scandium orthotantalate [#115], under an applied pressure of 3 GPa by PBEsol -> unit cell dimension a 3.469 Å, cell parameter along the c axis 5.099 Å, theoretical density 7.846 g cm⁻³, average distance from each atom to its closest neighbor 2.010 Å, shortest center-to-vertex distance in the O coordination polyhedron 1.976 Å, distance from oxygen to the furthest atom in its first coordination sphere 2.044 Å
HgZnSSe [#156] by PBEsol -> unit cell dimension a 4.045 Å, cell parameter along the c axis 13.48 Å, theoretical density 6.556 g cm⁻³, average distance from each atom to its closest neighbor 2.446 Å
Sr2PtO2S2 [#44], under an applied pressure of 6 GPa by PBE -> unit cell dimension a 4.028 Å, cell length b 4.511 Å, cell parameter along the c axis 13.89 Å, theoretical density 6.139 g cm⁻³, average distance from each atom to its closest neighbor 2.249 Å, shortest center-to-vertex distance in the O coordination polyhedron 2.025 Å
lead zirconate titanate 50/50 [#25], under biaxial strain of -0.5% in the (001) plane by r²SCAN -> unit cell dimension a 4.012 Å, cell length b 7.939 Å, cell parameter along the c axis 4.335 Å, theoretical density 7.811 g cm⁻³, average distance from each atom to its closest neighbor 2.037 Å, shortest center-to-vertex distance in the O coordination polyhedron 1.762 Å
paraelectric lithium metatantalate, uniaxially strained by -2.25% along [1-100] by PBEsol -> unit cell dimension a 5.101 Å, cell parameter along the c axis 13.76 Å, theoretical density 7.481 g cm⁻³, average distance from each atom to its closest neighbor 1.942 Å, shortest center-to-vertex distance in the O coordination polyhedron 1.931 Å, distance from oxygen to the furthest atom in its first coordination sphere 1.984 Å; vs experiment: unstrained LiTaO3 (R3c): density = 7450 kg/m³ (single crystal, trigonal 3m); unstrained LiTaO3 (trigonal, R-3c): a = 5.22, c = 13.763 Å
Co3AlB6O15 [#146] by PBE+U -> unit cell dimension a 11.51 Å, cell parameter along the c axis 6.557 Å
ordered MoS1.5Se0.5, ultrathin sheet, uniaxially strained by +1.5% along a shortest lattice vector by r²SCAN -> unit cell dimension a 3.265 Å, cell length b 5.545 Å, average distance from each atom to its closest neighbor 2.421 Å, thickness between the outermost atoms 3.248 Å, shortest center-to-vertex distance in the Mo coordination polyhedron 2.392 Å, distance from molybdenum to the furthest atom in its first coordination sphere 2.535 Å
Ti2Co2GeSi [#174], uniaxially strained by +1.5% along [0001] by r²SCAN -> unit cell dimension a 6.016 Å, cell parameter along the c axis 7.562 Å, theoretical density 6.606 g cm⁻³, average distance from each atom to its closest neighbor 2.407 Å, shortest center-to-vertex distance in the Ti coordination polyhedron 2.573 Å, distance from titanium to the furthest atom in its first coordination sphere 3.131 Å
Pt2GeSi [Pmc21] by PBEsol -> unit cell dimension a 3.665 Å, cell length b 5.998 Å, cell parameter along the c axis 5.659 Å, theoretical density 13.11 g cm⁻³, average distance from each atom to its closest neighbor 2.437 Å, shortest center-to-vertex distance in the Ge coordination polyhedron 2.494 Å
In2V2O3S3 [#5], under biaxial strain of -0.8% in the (001) plane by PBE -> unit cell dimension a 10.74 Å, cell length b 5.714 Å, cell parameter along the c axis 6.290 Å, theoretical density 4.676 g cm⁻³, average distance from each atom to its closest neighbor 2.143 Å, shortest center-to-vertex distance in the O coordination polyhedron 1.884 Å
GdCoSn4 [Pmma] by PBE+U -> unit cell dimension a 9.592 Å, cell length b 4.108 Å, cell parameter along the c axis 7.386 Å
tetragonal zircon bismuth orthovanadate by PBE -> unit cell dimension a 7.394 Å, cell parameter along the c axis 6.477 Å, theoretical density 6.076 g cm⁻³, average distance from each atom to its closest neighbor 1.844 Å, shortest center-to-vertex distance in the Bi coordination polyhedron 2.418 Å, distance from bismuth to the furthest atom in its first coordination sphere 2.522 Å; vs experiment: a = 7.307, c = 6.466 Å, density = 6.25 g/cm³ (dreyerite, X-ray)